compound  space group  case  method  remark  result  measured
CaMg₂Sb₂O₈  P-3  -  DD-RSH-CAM  -  calculated bandgap 6.5 eV  -
MgCd2Zn2O5  R3m  +1% biaxial strain in the (10-10) plane  HISS  -  cell volume per atom 13 Å³ per atom  -
PdSiS₃  C2/m  -  rVV10  -  electron band mass 0.49 m0  -
MgAl2B2O7  R32  -  SCAN  -  electron band mass 0.51 m0  -
KYS2  R-3m  +1% biaxial strain in the (11-20) plane  DD-r2SCANH  -  calculated bandgap 4.1 eV  KYS2 (R-3m): band gap 4.01 eV (doped, band edge in photoluminescence excitation)
ordered Cd₀.₅Hg₀.₅Se  I-42d  -  HSE  -  calculated bandgap 0.6 eV  -
lanthanum orthovanadate  I4₁/a  -  DD-r2SCANH+SOC  -  calculated minimum direct band gap 5.609 eV  -
RbBiS₂ (rubidium bismuth sulfide)  R3m  -  GGA-PBEsol  -  cell volume per atom 28 Å³ per atom  -
YAgSe₂ (yttrium silver selenide)  C2/m  -  PET-OMAD-S (machine-learned potential)  -  VRH shear modulus G 19.10 GPa; aggregate Young's modulus Y (VRH) 49.96 GPa; highest zone-center phonon frequency of the computed cell 198.9 1/cm; ν_H 0.307; speed of sound (longitudinal, polycrystalline) 3.414 km s⁻¹; aggregate shear-wave velocity V_S 1.800 km s⁻¹  -
LaPdMnGe₂ (lanthanum palladium manganese germanide)  I-4m2  at 20 GPa  HSE  -  DOS near E_F (about ±0.2 eV) 0.215 states/eV per atom; spin polarisation of the electronic states near the Fermi level 18.84 %; highest spin moment of any atom 4.046 μ_B  -
L12 PtPd₃  Pm-3m  -  r²SCAN  -  cell volume per atom 15 Å³ per atom  -
intermetallic VRuNiAu  Pmmm  same cell size and shape as VRuPtAu  DFT-LDA  -  DOS near E_F (about ±0.2 eV) 0.940 states/eV per atom; average v_F 2.208 10⁵ m/s; spin polarisation of the electronic states near the Fermi level 44.93 %; highest spin moment of any atom 0.499 μ_B  -
ScLiS₂ (scandium lithium sulfide)  P3m1  -  HISS+SOC  -  calculated bandgap 3.4 eV  -
Ga₂Al₂N₃P  P3m1  under biaxial strain of +1.6% in the (0001) plane  PET-OMat-S (machine-learned potential)  -  E_strain 5.339 meV per atom; mean in-plane stress (negative in compression) 4.022 GPa  -
LiSeS₇  Cm  -  PBEsol+D3(BJ)+SOC  -  DOS near E_F (about ±0.4 eV) 0.265 states/eV per atom  -
ordered Mg₀.₂₅Zn₀.₇₅Se₀.₅Te₀.₅  P3m1  under biaxial strain of -2.4% in the (0001) plane  GGA-PBEsol  -  lowest zone-center optical phonon frequency (negative if imaginary) 25.96 1/cm  -
ordered Mg₀.₅Zn₀.₅O  P4/mmm  -  r²SCAN  -  E_f -2.3 eV per atom  -
CsKNaSb (cesium potassium sodium antimonide)  P-3m1  ε = -4.5% along [11-20], all other strain components zero  rev-vdW-DF2  -  calculated minimum direct band gap 0.364 eV  -
intermetallic RuCo₂Ga  Fm-3m  same cell size and shape as FeCo₂Ga  WC  -  total magnetic moment per atom 1.0 Bohr magnetons per atom  -
Mg5TaO6  C2/m  -  vdW-DF2  doubtful: a missing or small moment may come from starting with too little spin, or none  DOS near E_F (about ±0.4 eV) 0.492 states/eV per atom  -
SICl  P1  -  r2SCAN+D3(BJ)  -  cell volume per atom 35 Å³ per atom  -
BAl₂N₃  Cc  -  r²SCAN  -  lowest zone-center optical phonon frequency (negative if imaginary) 258.4 1/cm; average high-frequency dielectric constant 4.483; n_avg (long-wavelength limit, mean over directions) 2.117  -
ordered FrCs₀.₅K₁.₅Br₃  C2/m  -  GGA-PBEsol  -  static dielectric constant ε_0 6  -
VCuAs  P4/nmm  -  N12  -  DOS near E_F (about ±0.4 eV) 0.568 states/eV per atom; VRH shear modulus G 32.32 GPa; aggregate Young's modulus Y (VRH) 90.08 GPa; C11 188.2 GPa; C12 121.5 GPa; C13 90.09 GPa  -